Ga3Al4P7 [R3m], neutral Ga vacancy (site 2 of 3), 42-atom cell, from the pure elements / PET-OMAD-S (machine-learned potential) / E_f 4.42 eV
Sn2GeSi5 [Cm, #8] / GFN1-xTB (tight binding) / incompressibility 48 GPa
CoCuSi4 [R-3m, #166], point defect Ni(Co), 1 out of 4 / PET-OMat-S (machine-learned potential) / ΔE_sub 0.52 eV
SnSi11 [P3m1, #156], point defect P(Si) (site 7 of 11), 1 out of 44 / LAK (remark: doubtful) / total spin magnetic moment of the cell 0.336 Bohr magnetons / largest atomic spin magnetic moment 0.015 Bohr magnetons
NbW2S6 [Cm, #8], ultrathin sheet, 1 monolayer / r2SCAN (remark: doubtful: it includes the strain energy of another functional's geometry) / formation energy per atom -1.01 eV/atom
IrGe, (001)-oriented film, thickness: approx. 9 Å / LDA / workfunction 4.85 eV
Ba2BiTaO6 [Pm, #6], neutral point defect V(Ba), 30 atoms per supercell / PBE / mean outward relaxation of the nearest neighbours around the defect 0.253 Å / displacement d_max of the most displaced host atom 0.626 Å
(11-20)-oriented MgZnO2 surface [P3m1, #156], 4.9 Å thick / PBE / ionization potential (IP) 5.52 eV
CrCS [Pmn2_1, #31] / HSEsol (remark: doubtful: the cell's symmetry or starting geometry may have kept it from a lower structure) / computed band gap Eg 0.00 eV
In6Te3Se2S [Cm, #8] / SevenNet-l3i5+D3(BJ) (machine-learned potential) / incompressibility 21 GPa
Al3BSb4 [P-43m, #215] / PBEsol / mean atomic volume 26.2 Å³/atom
BaBiO2Br [I4mm], (100) surface, 8.1 Å film / PBE+D3(BJ) / specific surface energy 0.75 J/m2
Ge2Si [P3m1, #156], point defect Sb(Si) (site 3 of 4), 1 out of 12 / PBEsol / ΔE_sub 0.82 eV
W3MoN4 [P3m1], neutral B interstitial, 32-atom cell / WC / DOS near EF (about ±0.4 eV) 0.578 states/eV per atom
Ti2Cl3I2Br [Pm] / r2SCAN (remark: doubtful: it includes the strain energy of another functional's geometry) / formation energy per atom -1.57 eV/atom
β-HgS / PBEsol / incompressibility 60 GPa [experimental value: HgS (P3221): bulk modulus = 19.4 GPa (powder, high-pressure X-ray diffraction to 20 GPa)]